Simulation summary

Na₂PtO₃ [Fddd], (001) biaxial strain, ε = -3%; PBE; cell volume per atom: 11.1 Å^3/atom [expt.: unstrained Na2PtO3 (Fddd): volume = 11.17 Å³/atom (diffraction)]
Mg2Zn3O5 [R-3m], -1% uniaxial strain along [11-20]; PBE; cell volume per atom: 9.9 Å^3/atom
Hg₂Zn₅S₆Se [R3m], (0001) biaxial strain, ε = -2.25%; WC; cell volume per atom: 21.0 Å^3/atom
CoNi₄Si₁₀ [R3̄m], uniaxial strain ∥ [0001]: -1.5%; MACE-MPA-0 (machine-learned potential); cell volume per atom: 13.3 Å^3/atom
ordered W₀.₂₅Mo₀.₇₅Se₂ [P6̄m2], (0001) biaxial strain, ε = +1%; LDA; cell volume per atom: 19.7 Å^3/atom
SnSi₂Ge₃ [P3m1], (0001) biaxial strain, ε = -0.5%; PET-OMAD-S (machine-learned potential); cell volume per atom: 23.3 Å^3/atom
copper indium diselenide [Pmn2₁], (010) biaxial strain, ε = +2%; PBE; cell volume per atom: 26.2 Å^3/atom [expt.: unstrained CuInSe2 (I-42d): volume = 24.30 Å³/atom (293 K, diffraction)]
ordered In₀.₅Ga₀.₅N [P4/mmm], pressure: 10 GPa; TPSS; cell volume per atom: 10.9 Å^3/atom